{"compound": "SiC", "space_group": "Cmmm", "method": "GFN1-xTB (tight binding)", "remark": "without LO-TO splitting", "highest optical phonon frequency at Γ [cm^-1]": 1301, "measured": "SiC (3-layer polytype, F-43m): highest zone-centre phonon 795 cm⁻¹ (Raman)"}
{"compound": "AlAsSiSe", "space_group": "P3m1", "system": "+1% [11-20] uniaxial strain", "method": "PET-MAD-S 1.6+D3(BJ) (machine-learned potential)", "remark": "without LO-TO splitting", "highest optical phonon frequency at Γ [cm^-1]": 491}
{"compound": "ordered Ba0.5Ca0.5IrGe3", "space_group": "Amm2", "system": "at p = 6 GPa", "method": "SG4", "volume [Å³ per atom]": 19}
{"compound": "Pb4CdSe5", "space_group": "R-3m", "method": "PBEsol", "remark": "doubtful: the gap is so narrow that the bands may be inverted", "electron effective mass m* [m₀]": 0.11}
{"compound": "CaLaNi2Si4", "space_group": "Amm2", "system": "at 6 GPa", "method": "r²SCAN", "remark": "without LO-TO splitting", "highest optical phonon frequency at Γ [cm^-1]": 423}
{"compound": "Cd3Se2Te", "space_group": "P3m1", "method": "HSE06", "volume [Å³ per atom]": 31}
{"compound": "CaMgLa2", "space_group": "Pmm2", "method": "PET-OMat-S (machine-learned potential)", "remark": "without LO-TO splitting", "highest optical phonon frequency at Γ [cm^-1]": 170}
{"compound": "Ru2IrNi2Al5 intermetallic", "space_group": "P4mm", "system": "+1.5% [100] uniaxial strain", "method": "PET-OMat-S (machine-learned potential)", "volume [Å³ per atom]": 13}